DFT results

| Formula | Space group | System | Method | Remark | Result | experiment |
|---|---|---|---|---|---|---|
| LaGaTe3 | Cmcm | - | r2SCAN+rVV10 | - | average volume per atom 33 Å³/atom | - |
| Ti12Mn12N5 | F-43m | double counting: fixed, bands: r2scan, kelvin: 600 | r2SCAN+DMFT at 600 K with a fixed double counting, paramagnetic | - | DMFT gap in the paramagnetic phase 0.0 eV; largest screened local moment along one axis from paramagnetic DMFT 1.13 μB; largest unscreened (instantaneous) local moment along one axis within DMFT 2.35 μB | - |
| KCr2OsO6 | P6322 | - | r2SCAN+U | the magnetic order is undecided | maximum local magnetic moment 2.43 μB; net magnetization 0.00 T; FM stabilisation energy against the most favourable competing order -50 meV per magnetic atom | - |
| Pt2O3 (diplatinum trioxide) | Cmce | - | r2SCAN meta-GGA | - | formation energy per atom -0.6 eV/atom | - |
| CuNiGaS3 | C2221 | double counting: fixed, bands: r2scan, kelvin: 600 | r2SCAN+DMFT at 600 K with a fixed double counting | - | proportion of states on the magnetic ions at the poorer edge of the DMFT band gap, defined as 0 if the gap is absent or set by a broad band 0.00 % | - |
| Zn6FeGaO9 | P63/mmc | - | r2SCAN+U | - | density ρ 5.67 g cm⁻³; ΔE vs. competing phases 50 meV atom⁻¹ | - |
| In13P11S3 | P3 | - | r2SCAN+rVV10 | - | formation energy per atom -0.4 eV/atom | - |
| LaGaWO6 | P-31c | - | r2SCAN meta-GGA | - | net magnetization 0.0 Bohr magnetons per atom | - |
| W2MoN6 | P-62m | - | r2SCAN meta-GGA | - | formation energy per atom -0.4 eV/atom | - |
| Cs3Sb2Br9 (caesium antimony bromide) | P-3m1 | - | HSEsol | - | theoretical energy gap 2.4 eV | optical gap = 2.66 eV (powder, exciton absorption peak) |
| Ba3Zn3Bi4 | Pnma | - | r2SCAN meta-GGA | - | formation energy per atom -0.7 eV/atom | - |
| Er(OH)Se | Pnma | - | r2SCAN+rVV10 | - | average volume per atom 16 Å³/atom | - |
| Cr3GaC | Pm-3m | - | r2SCAN meta-GGA | - | theoretical energy gap 0.0 eV | - |
| γ-indium(II) selenide | R3m | scheme: MBD-FI, parts: layers | HSE06+TS (on r2SCAN+rVV10's structures) | - | interlayer binding energy at the HSE06+TS level 18.3 meV/Å² | - |
| SrSb2B2O7 | R32 | - | diffusion Monte Carlo on cohesion (with LDA's fixed nodes, against r2SCAN) | - | cohesive energy correction ΔE_coh from diffusion quantum Monte Carlo -0.06 eV/atom | - |
| Na19Sm13Bi8O40 | P1 | - | HSE06 hybrid DFT | 4f levels left out | theoretical energy gap 1.5 eV | - |